Simulation summary

Calculations on orthorhombic aluminum orthotantalate in Pbcn, #60 with MACE-MPA-0 (machine-learned potential) yield a volume of 10.3 Å³ per atom. Experimentally, AlTaO4 (Pbcn) has a volume of 10.06 Å³/atom (diffraction). Calculations on Au3Cu3Sn2 in R-3m with DFT-PBE yield a volume of 17.4 Å³ per atom. Calculations on cubic ZnCr$_2$Se$_4$ in Fd-3m, #227 with DFT-PBE yield a volume of 21.2 Å³ per atom. Calculations on tetragonal Na$_2$SrGeS$_4$ in I-42m, #121 (uniaxial strain ε = -3% along [001]) with DFT-PBEsol yield a volume of 23.2 Å³ per atom. Experiment gives unstrained Na2SrGeS4 (R3c) a volume of 23.15 Å³/atom (296 K, diffraction). With PET-MAD-S 1.6 (machine-learned potential), we obtain for rhombohedral NaAlSSe in R3m, #160 a volume of 25.6 Å³ per atom. Calculations on rhombohedral diantimony triselenide with optB88-vdW yield a volume of 27.7 Å³ per atom. When Sb2Se3 (Pnma) is measured, the volume is 27.09 Å³/atom (diffraction). Calculations on rhombohedral ordered Ge$_{0.5}$Si$_{2.5}$N$_4$ in R-3m, #166 with DFT-PBEsol yield a volume of 8.6 Å³ per atom. Calculations on rhombohedral ordered In$_{0.5}$Al$_{0.5}$N in R-3m, #166 (+1% biaxial strain parallel to (0001)) with optB88-vdW yield a volume of 11.1 Å³ per atom. Calculations on monoclinic HfSnS$_4$ in P2/m, #10 (+3% biaxial strain parallel to (100)) with optB88-vdW yield a volume of 23.8 Å³ per atom. Calculations on monoclinic Co$_4$CrSbO$_8$ in C2/m, #12 with PBE+U yield a volume of 11.4 Å³ per atom. With MACE-MPA-0 (machine-learned potential), we obtain for RuNiSi2 in P21 (-2% uniaxial strain along [010]) a volume of 12.1 Å³ per atom. With GFN1-xTB (tight binding), we obtain for triclinic ordered Si$_{2.75}$Ge$_{0.25}$N$_4$ in P1, #1 (uniaxial strain ε = -1% along [001]) a volume of 11.5 Å³ per atom. With SevenNet-0 (machine-learned potential), we obtain for Zr4CP4 in I4/mmm (+1.5% biaxial strain in the (001) plane) a volume of 24.1 Å³ per atom. With SevenNet-l3i5 (machine-learned potential), we obtain for rhombohedral BaSrNI in R3m, #160 a volume of 30.3 Å³ per atom. With DFT-PBE, we obtain for yttrium monoaluminate perovskite a volume of 10.5 Å³ per atom. Experimentally, YAlO3 (P63/mmc) has a volume of 12.34 Å³/atom (diffraction). With PET-MAD-S 1.6 (machine-learned potential), we obtain for monoclinic NaAg$_4$Cl$_5$ in C2/m, #12 a volume of 21.6 Å³ per atom. Calculations on orthorhombic ordered Ge$_{0.5}$Si$_{0.5}$O$_2$ in Pmma, #51 with SevenNet-l3i5 (machine-learned potential) yield a volume of 19.1 Å³ per atom. With DFT-r2SCAN, we obtain for monoclinic PtCu$_5$ in C2/m, #12 (uniaxial strain ε = +0.5% along [001]) a volume of 12.2 Å³ per atom. Calculations on YTaO4 in P-4m2 with DFT-r2SCAN yield a volume of 11.4 Å³ per atom. As measured, YTaO4 (P2/c) has a volume of 12.25 Å³/atom (diffraction). With PET-MAD-S 1.6 (machine-learned potential), we obtain for B1 yttrium(III) nitride a volume of 14.8 Å³ per atom. Experiment gives it a volume of 14.50 Å³/atom (diffraction). Calculations on CuAu-ordered GaAlAs2 in P-4m2 (-3% uniaxial strain along [100]) with DFT (LDA) yield a volume of 21.8 Å³ per atom. With DFT-PBEsol, we obtain for HfZr4N5 in Immm a volume of 11.7 Å³ per atom. With DFT-PBEsol, we obtain for rhombohedral MgPdO$_2$ in R-3m, #166 a volume of 10.3 Å³ per atom. Calculations on rutile GeO2 in P42/mnm (-1.2% uniaxial strain along [001]) with rigid-ion Morse (force field) yield a volume of 9.4 Å³ per atom. When unstrained GeO2 (P42/mnm) is measured, the volume is 9.22 Å³/atom (diffraction).